DFT results

Calculations on ThFe2 [Fd-3m] (at 9 GPa) with r2SCAN yield a cell volume per atom of 16.1 Å³ per atom. Measurements on ThFe2 (I4/mmm) at ambient pressure find a volume of 26.69 Å³/atom (diffraction).
With r2SCAN, we obtain for tetragonal In₂YLaO₆ [#123] (at 1.5 GPa) a theoretical direct gap E_g,dir of 2.429 eV.
With PBE, we obtain for CuAu-ordered AlGaAs2 [P-4m2] (-3% biaxial strain in the (110) plane) a unit-cell parameter a of 4.056 angstrom, a cell parameter along the c axis of 5.564 angstrom, a mass per unit volume of 4.481 g/cm^3, a mean NN distance of 2.456 angstrom, a shortest Ga nearest-neighbour distance of 2.465 angstrom and a maximum first-shell Ga–neighbour separation r_max of 2.465 angstrom.
With PBE, we obtain for orthorhombic VHfO₄ [#65] a unit-cell parameter a of 6.574 angstrom, a b lattice parameter of 6.659 angstrom, a cell parameter along the c axis of 3.121 angstrom, a mass per unit volume of 7.134 g/cm^3 and a mean NN distance of 1.971 angstrom.
With PBE, we obtain for orthorhombic Al₄Co₂MoW [#25] (+1% biaxial strain in the (001) plane) (remark: not the ground state) a cell volume per atom of 14.1 Å³ per atom.
With r2SCAN, we obtain for B6N5P [Cm] an E_form of -0.80 eV/atom.
With PBEsol, we obtain for Sn4GeS3Te2 [Cm] a shortest Te nearest-neighbour distance of 2.869 angstrom and a maximum first-shell Te–neighbour separation r_max of 3.208 angstrom.
Calculations on hexagonal Sn₆Re₆Sc [#191] (on the lattice of ScMn6Sn6) with PBEsol yield a density of states within about 0.4 eV of the Fermi energy of 0.817 states/eV per atom.
With PBE+U, we obtain for orthorhombic Al₄V₂O₉ [#55] a net magnetic moment μ of 0.00 μB per atom.
Calculations on tetragonal Ba₄RbSb₃O [#140] (-1% biaxial strain in the (001) plane) with SevenNet-0 (machine-learned potential) yield a cell volume per atom of 37.9 Å³ per atom.
With PBE, we obtain for monoclinic SiGe₅N₈ [#6] (+2% biaxial strain in the (001) plane) an average electron effective mass of 0.25 mₑ.
Calculations on monoclinic Ni₃PtSiGe₃ [#6] with PBEsol yield a density of states within about 0.2 eV of the Fermi energy of 0.318 states/eV per atom.
Calculations on orthorhombic SnGe₃Te₄ [#65] with PET-OMat-S (machine-learned potential) yield an E_form of -0.12 eV/atom.
Calculations on tetragonal Cr₂InAgO₈ [#82] with PET-OMAD-S (machine-learned potential) yield a cell volume per atom of 11.3 Å³ per atom.
Calculations on orthorhombic AlIn [#65] with LDA yield an E_form of 0.20 eV/atom.
Calculations on orthorhombic TaScO₄ [#36] with MACE-MPA-0+D3(BJ) (machine-learned potential) (remark: without LO-TO splitting) yield an ω_max(Γ) of 966 cm⁻¹.
Calculations on trigonal TiSi₂C₃ [#156] (-2.25% biaxial strain in the (0001) plane) with PBEsol yield a harmonic mean of the directional hole effective masses of 0.833 mₑ.
With Stillinger-Weber (force field), we obtain for Hg5S3Se2 [R3m] a G_H of 21.84 GPa, a VRH Young's modulus of 58.55 GPa, an elastic stiffness constant C11 of 92.26 GPa, an elastic stiffness constant C12 of 48.18 GPa, an elastic stiffness constant C13 of 43.39 GPa and an elastic stiffness constant C33 of 96.12 GPa.
Calculations on MgZn3O4 [Amm2] (-1.6% uniaxial strain along [010]) with PBEsol yield a cell volume per atom of 11.8 Å³ per atom.
Calculations on trigonal ReTaS₂Te₂ [#156] with LDA yield a density of states within about 0.2 eV of the Fermi energy of 0.864 states/eV per atom.
With PBEsol, we obtain for hexagonal AlGaSc₂O₆ [#187] a theoretical direct gap E_g,dir of 3.493 eV.
With r2SCAN, we obtain for tetragonal MnZnAs [#129] a cell volume per atom of 18.1 Å³ per atom.
Calculations on tetragonal ZrTiN₂ [#123] with r2SCAN yield a density of states within about 0.2 eV of the Fermi energy of 0.411 states/eV per atom and an average electron speed at the Fermi level of 7.424 10⁵ m/s.
With PBE, we obtain for orthorhombic MoWO₆ [#35] (started as Cmm2 (form 2)) (remark: doubtful: a label or description may not fit the structure that was computed) an E_form of -2.05 eV/atom.
With r2SCAN, we obtain for rock-salt YSb a theoretical E_g of 0.00 eV.
Calculations on tetragonal Al₂PtCo [#123] with PET-OMat-S (machine-learned potential) yield a B_0 of 175 GPa.
Calculations on monoclinic InNi₂Sb [#4] (at 8 GPa) with PBE yield a unit-cell parameter a of 4.922 angstrom, a b lattice parameter of 5.045 angstrom, a cell parameter along the c axis of 5.074 angstrom, a mass per unit volume of 9.367 g/cm^3, a mean NN distance of 2.567 angstrom and a shortest In nearest-neighbour distance of 2.589 angstrom.
Calculations on rhombohedral Zn₃LiSbO₆ [#167] with PBE yield an E_form of -1.29 eV/atom.
Calculations on rhombohedral GaInNAs [#160] (-2% biaxial strain in the (0001) plane) with MACE-MPA-0 (machine-learned potential) yield a cell volume per atom of 19.0 Å³ per atom.
With PBE, we obtain for orthorhombic Zn₄W₃Hf₃ [#38] a mass per unit volume of 13.30 g/cm^3, a mean NN distance of 2.532 angstrom, a unit-cell parameter a of 3.482 angstrom, a b lattice parameter of 9.804 angstrom, a cell parameter along the c axis of 9.863 angstrom and a Hf-site bond length averaged over the 6 nearest neighbours of 2.719 angstrom.
With r2SCAN, we obtain for BaSnF6 [R-3] (+1.5% biaxial strain in the (0001) plane, other dimensions held) an average electron effective mass of 0.64 mₑ.
With AM05, we obtain for IrCo3 [R-3m] a density of states within about 0.2 eV of the Fermi energy of 1.240 states/eV per atom, an average electron speed at the Fermi level of 2.860 10⁵ m/s, an electron spin polarization in an energy window around E_F of -42.64 % and a largest atomic spin magnetic moment of 1.840 μB.